Calculated properties

Compound; Space group; Case; Functional; Remark; Volume per atom [Å3/atom]; measured
hexagonal RbLuO2; P63/mmc; -; DFT-PBEsol; -; 16.0; RbLuO2 (R-3m): volume 15.98 Å³/atom (diffraction)
tetragonal YCo2Ge2; I4/mmm; biaxial ε∥ = +3%, (001) plane; BEEF-vdW; -; 16.4; -
monoclinic As2Te3 (diarsenic tritelluride); C2/m; -; PET-MAD-S 1.6+D3(BJ) (machine-learned potential); -; 28.3; -
monoclinic ordered Sn0.25Si0.375Ge0.375; Pm; -; HISS+SOC; -; 24.2; -
trigonal ordered Cs1.5Na0.5Mo0.5W0.5O4; P3m1; -; AM05; -; 20.3; -
tetragonal Ca4SbTe2Cl; I4/mmm; -; DFT-HSE06; -; 31.4; -
tetragonal ordered Cd0.8Zn0.2Te; I-4m2; -; Stillinger-Weber (force field); -; 32.8; -
1T-HfSe2; P-3m1; -1% uniaxial strain along [0001]; PET-OMat-S+D3(BJ) (machine-learned potential); -; 24.1; -
spinel magnesium orthogermanate; -; -1.5% uniaxial deformation along [001]; HISS; -; 9.8; unstrained Mg2GeO4 (Fd-3m): volume 10.01 Å³/atom (diffraction)
tetragonal potassium azide; I4/mcm; -; DFT-r2SCAN; -; 16.3; volume 16.62 Å³/atom (diffraction)
tetragonal Mn2B (dimanganese boride); I4/mcm; biaxial ε∥ = +2%, (100) plane; MACE-MPA-0 (machine-learned potential); -; 9.1; unstrained Mn2B (I4/mcm): volume 9.29 Å³/atom (diffraction)
rhombohedral HfV2C2; R-3m; -; DFT-HSE06; -; 11.4; -
Ta4Ru3; P6/mmm; -; DFT-r2SCAN; -; 16.3; -
ZnGa2PbN4; Pmm2; -; optPBE-vdW; -; 13.5; -
Mn3Rh; Pm-3m; -; DFT-r2SCAN; doubtful: a missing or small moment may come from starting with too little spin, or none; 11.3; -
triclinic Hg6S2TeSe3; P1; -; r2SCAN+D3(BJ)-ATM; -; 28.9; -
orthorhombic NiFe; Cmmm; -; DFT-PBEsol; -; 10.8; NiFe (P4/mmm): volume 11.49 Å³/atom (diffraction)
orthorhombic PbZrO3 (lead(II) zirconate); Imma; -; PET-MAD-S 1.6+D3(BJ) (machine-learned potential); -; 14.0; PbZrO3 (Pbam): volume 14.27 Å³/atom (100 K, diffraction)
trigonal Rb2LiIrBr6; P-3m1; -; rev-vdW-DF2; -; 29.7; -
cubic dimagnesium silicide; -; biaxial ε∥ = +2%, (111) plane; PBEsol+D3(BJ); -; 21.4; unstrained Mg2Si (Fm-3m): volume 21.22 Å³/atom (diffraction)
tetragonal K5RbOTe2; I4mm; -; DFT-r2SCAN; -; 34.5; -
Mg6Hf2ZrIn3; C2/m; -; SevenNet-0 (machine-learned potential); -; 21.5; -
hexagonal NbAgRu; P63/mmc; -; DFT-r2SCAN; -; 16.2; -
hexagonal Pd6Ge2Si; P-6; -; DFT-r2SCAN; -; 14.8; -